| formula | symmetry | functional | result | measured |
|---|---|---|---|---|
| LaAgSb<sub>2</sub> | P4/nmm, tetragonal | AM05 | lattice constant a 4.379 Å; lattice constant c 10.648 Å | a = 4.39, c = 10.84 Å (tetragonal high-temperature phase) |
| K3NaSn3Se8 | P4/nbm | PBE | lattice constant a 8.375 Å; lattice constant c 13.920 Å | - |
| NaSmP<sub>2</sub>S<sub>6</sub> | P2<sub>1</sub>/c, monoclinic | revPBE+D3 | lattice constant a 11.302 Å; lattice constant b 7.194 Å; lattice constant c 10.894 Å; cell angle β 111.35 degrees | - |
| kagome Fe<sub>3</sub>Sn<sub>2</sub> | - | AM05 | lattice constant a 5.239 Å; lattice constant c 19.400 Å | a = 5.34, c = 19.8 Å |
| ilmenite sodium bismuthate | R-3, rhombohedral | revPBE | lattice constant a 5.712 Å; lattice constant c 16.708 Å | a = 5.56, c = 16.02 Å (diffraction) |
| TiRh | P4/mmm | r2SCAN+rVV10 | lattice constant a 2.936 Å; lattice constant c 3.385 Å | a = 2.95, c = 3.36 Å (tetragonally distorted CsCl type) |
| chalcopyrite AgFeSe<sub>2</sub> | I-42d, tetragonal | vdW-DF2 | lattice constant a 6.128 Å; lattice constant c 11.310 Å | - |
| copper zinc germanium selenide | I-4, tetragonal | r2SCAN | lattice constant a 5.603 Å; lattice constant c 11.118 Å | a = 5.607, c = 11.04 Å (powder XRD) |
| tetragonal diplatinum silicide | - | HSEsol | lattice constant a 3.920 Å; lattice constant c 5.861 Å | a = 3.948, c = 5.963 Å (diffraction) |
| CuNb3O8 | P21/c | optB86b-vdW | lattice constant a 7.528 Å; lattice constant b 5.067 Å; lattice constant c 15.306 Å; cell angle β 107.28 degrees | a = 7.536 Å (powder X-ray diffraction, on the paper's own axes) |
| Li<sub>2</sub>CdGeS<sub>4</sub> | Pmn2<sub>1</sub>, orthorhombic | r2SCAN | lattice constant a 7.780 Å; lattice constant b 6.847 Å; lattice constant c 6.404 Å | a = 7.737, b = 6.85, c = 6.369 Å (single crystal, 295 K, single-crystal X-ray diffraction, on the paper's own axes) |
| HfAu<sub>3</sub> | Pmmn, orthorhombic | r2SCAN | lattice constant a 4.819 Å; lattice constant b 6.062 Å; lattice constant c 4.916 Å | - |